DFT results

Crystal & Symmetry & System & experiment & Method & Remark & Result \\
\hline
LaPd$_2$Sb & R-3m, #166 & - & - & PBEsol & - & lowest zone-center optical phonon frequency (negative if imaginary) 43.20 cm⁻¹; phonon-induced electrical resistivity parallel to the basal plane at room temperature 22.18 μΩ cm; c-axis resistivity due to electron-phonon scattering at room temperature 54.52 μΩ cm; λ 0.476; electron mean free path (EMFP) at room temperature 6.379 nm \\
zinc tin phosphide & P-4m2, #115 & (001)-plane biaxial strain: +2% & - & PBEsol & - & E$_{strained}$ − E$_{unstrained}$ 5.661 meV/atom; ⟨σ$_∥$⟩ (tension positive) 2.054 GPa \\
WC-type zirconium monosulfide & P-6m2, #187 & - & - & HISS & - & electronic density of states near the Fermi level (within about 0.2 eV) 0.046 states/eV per atom \\
vanadium disulfide & R-3m, #166 & (0001)-plane biaxial strain: +1.6%, cell clamped out of plane & - & r²SCAN+rVV10 & - & electronic density of states near the Fermi level (within about 0.2 eV) 0.333 states/eV per atom; mean Fermi speed 2.110 10⁵ m/s; electron spin polarization in an energy window around E$_F$ 34.09 %; largest atomic spin magnetic moment 1.068 μ_B \\
InGa$_2$AlSb$_4$ & Pmm2, #25 & - & - & PBEsol & without LO-TO splitting & highest phonon wavenumber at q = 0 (without LO–TO splitting) 320 cm⁻¹ \\
MgMoBr$_6$ & R-3, #148 & - & - & PBEsol & doubtful & largest atomic spin magnetic moment 1.552 μ_B \\
HfZrNbTe$_6$ & P3m1, #156 & (0001)-plane biaxial strain: +0.8% & - & vdW-DF3-opt2 & - & electronic density of states near the Fermi level (within about 0.2 eV) 0.490 states/eV per atom \\
Y2LuF3Br6 & C2/m & - & - & SCAN+rVV10 & - & hole effective mass m$_h$* harmonically averaged over directions 1.743 m0 \\
MgCd$_4$S$_2$Se$_3$ & R3m, #160 & - & - & PBEsol & - & Debye temperature (elastic) 204.9 K \\
AlRuGa & Pmmm, #47 & - & - & PBEsol & - & formation energy per atom -0.40 eV atom⁻¹ \\
Rb3LuBr4Cl2 & P-1 & - & - & PET-OMat-S+D3(BJ) (machine-learned potential) & - & polycrystalline transverse sound velocity 1.232 km/s; Debye temperature (elastic) 123.6 K \\
ZnSbP & P3m1, #156 & - & - & r²SCAN+rVV10 & - & elastic modulus C$_{13}$ 54.42 GPa; elastic modulus C$_{33}$ 110.4 GPa; elastic modulus C$_{44}$ 31.32 GPa; ν$_H$ 0.302 \\
AlGaP2O8 & Cm & on the lattice of AlGaV2O8 & - & DD-r²SCANH+SOC & - & computed E$_{gap}$ 4.81 eV \\
MgScCu$_4$ & F-43m, #216 & +1% [111] uniaxial strain & - & r2SCAN & - & computed E$_{gap}$ 0.00 eV \\
LaNi$_2$Al$_3$ & P6/mmm, #191 & - & - & HSE06 & - & lowest zone-center optical phonon frequency (negative if imaginary) 120.5 cm⁻¹ \\
YMoN$_3$ & Ama2, #40 & - & - & PBEsol & doubtful & direction-averaged optical dielectric constant 8.523; polarization-averaged long-wavelength refractive index 2.920 \\
VPbO2 & R-3m & +3% uniaxial strain along [1-100], other dimensions held & - & CHGNet 0.3.0 (machine-learned potential) & - & lowest zone-center optical phonon frequency (negative if imaginary) -46.80 cm⁻¹ \\
Sc6IrRuPt4 & No. 12 & - & - & PET-OMAD-S (machine-learned potential) & - & Hill-averaged shear modulus G$_H$ 26.80 GPa; VRH Young's modulus 75.69 GPa; highest Gamma-point phonon wavenumber of the calculated cell 300.3 cm⁻¹; alloy formation enthalpy from the P-3m1 parent compounds Sc$_3$RuPt$_2$ and Sc$_3$IrPt$_2$ -0.580 meV/atom; ν$_H$ 0.412; isotropic aggregate V$_P$ 4.030 km/s \\
CsTlPb2Cl6 & R3 & - & - & PET-MAD-S 1.6 (machine-learned potential) & without LO-TO splitting & highest phonon wavenumber at q = 0 (without LO–TO splitting) 253 cm⁻¹ \\
aluminum niobate & F-43m, #216 & - & - & r²SCAN-L & doubtful & hole effective mass m$_h$* harmonically averaged over directions 2.376 m0 \\
VNi$_2$Ga & P4/mmm, #123 & - & - & PBEsol & - & electronic density of states near the Fermi level (within about 0.2 eV) 0.948 states/eV per atom; mean Fermi speed 3.138 10⁵ m/s; Hill-averaged shear modulus G$_H$ 77.32 GPa; VRH Young's modulus 205.5 GPa; elastic modulus C$_{11}$ 287.1 GPa; elastic modulus C$_{12}$ 130.2 GPa \\
NaZnAs & P-6m2, #187 & - & - & PBEsol+D3(BJ) & - & V/N 21.1 A^3/atom \\
BeGeN2 & I-42d & +2.4% biaxial strain in the (001) plane, other dimensions held & unstrained BeGeN2 (Pmc21): band gap = 4.9 eV (powder, diffuse reflectance) & HSE06 & - & computed E$_{gap}$ 4.39 eV \\
Mg$_3$HgRhNi & C2, #5 & - & - & r2SCAN & - & formation energy per atom -0.23 eV atom⁻¹ \\
Zn$_2$SeSF$_2$ & P1, #1 & - & - & r2SCAN & - & V/N 20.3 A^3/atom \\
MgNb2Si2 & P4/mbm & - & - & BLYP & - & electronic density of states near the Fermi level (within about 0.2 eV) 0.715 states/eV per atom \\
Ca$_3$Sr$_3$As$_4$P$_2$ & P-62m, #189 & - & - & PET-OMAD-S (machine-learned potential) & - & formation energy per atom -1.08 eV atom⁻¹ \\
CuBC4N4 & P-43m & -1.5% uniaxial strain along [001] & - & MACE-MPA-0 (machine-learned potential) & - & E$_{strained}$ − E$_{unstrained}$ 0.084 meV/atom; axial stress under uniaxial loading (tensile positive) -0.115 GPa \\
NbWSe$_2$Te$_2$ & P3m1, #156 & - & - & vdW-DF & - & V/N 27.1 A^3/atom \\
GaAlB$_2$P$_4$ & Pm, #6 & (100)-plane biaxial strain: -1.6% & - & HSE06 & without LO-TO splitting & highest phonon wavenumber at q = 0 (without LO–TO splitting) 760 cm⁻¹ \\
MnGaAl & P4$_2$/mmc, #131 & - & - & r2SCAN & doubtful & V/N 16.2 A^3/atom \\
Mg$_2$La$_2$Sb$_2$N & I4/mmm, #139 & - & - & HSE06 & - & lowest zone-center optical phonon frequency (negative if imaginary) 73.34 cm⁻¹ \\